First-principles data

MnCaSe2 (P-4m2, no. 115)
functional: r²SCAN
K_0: 42 GPa

Ir4YCa2Ge4 (I-42m, no. 121), (110)-oriented surface
functional: r²SCAN
remark: perhaps lowered by a distortion
surface energy: 1.43 J/m^2

GaSiTe3 (P-31m, no. 162)
functional: HSE06+D3
calculated band gap E_g: 0.34 eV

defect chalcopyrite cadmium gallium telluride
functional: r2SCANh
remark: without LO-TO splitting
ω_max(Γ): 215 cm⁻¹
experiment: highest zone-centre phonon 234 cm⁻¹ (Raman scattering)